Calculated properties

formula  symmetry  measured  theory  calculated Eg [eV]
Cu2HgI4  P-42m  Cu2HgI4 (I-42m): band gap = 1.96 eV (film, optical measurement)  r2SCAN  0.6
SrZnOS  P6₃mc  -  DD-r²SCANH with spin-orbit coupling  4.7
Li5CdO3  C2/m  -  r2SCAN  2.2
Al2Se3  Cc  band gap = 3.1 eV  r²SCAN+rVV10  2.5
LaI₅  P2₁/m  -  r²SCAN+rVV10  1.1
PdZrCl₆  C2/m  -  HSE06+D3  2.8
TlCuTe  Pnma  -  HSE06  0.8
2H-MoSe2  P63/mmc  band gap = 1.1 eV (indirect)  HSE06  1.4
InC₂N₃  P1̄  -  optB86b-vdW  2.1
LuSI  Pmmn  -  HSE06+D3  3.3
Cs₃Nb₂Br₉  P6₃/mmc  -  HSE06  1.2
Cs₂PdCl₆  P3̄m1  -  HSE06  2.6
YSe  P6̄m2  YSe (Fm-3m): band gap = 0 eV (a metal, no gap)  r2SCAN  0.0
YbCuSb₂  P4/nmm  -  r2SCAN  0.0
PBr3  R-3  -  r²SCAN+D4  3.3
Ba3Br5F  Amm2  -  r²SCAN+rVV10  4.4
ordered In₀.₅Ga₀.₅Se₀.₅S₀.₅  P6₃mc  -  HSE06  1.6
TlAsS₄  Pnc2  -  HSE06  1.1
chalcopyrite ZnSnAs2  I-42d  band gap = 0.73 eV (chalcopyrite, at Γ)  HSE06  0.8
Cs₂KZnH₅  I4/mcm  -  HSE06  3.4
CsCuO₂  Immm  -  HSE06  2.9
LiGeBO₄  I4̄  -  HSE06  6.8
KPt₃Al₂  P6/mmm  -  r2SCAN  0.0
InPS₄  I4̄  band gap = 3.44 eV  HSE06  3.5